First-principles data

At the r2SCAN+D3(BJ) level, rhombohedral AsI3 (R-3) shows an average volume per atom of 38.6 Å3/atom. As measured, it has a volume of 40.19 Å³/atom (diffraction).
According to DFT (PBE), hexagonal TbMn6Pb6 (P6/mmm) has an average volume per atom of 21.0 Å3/atom.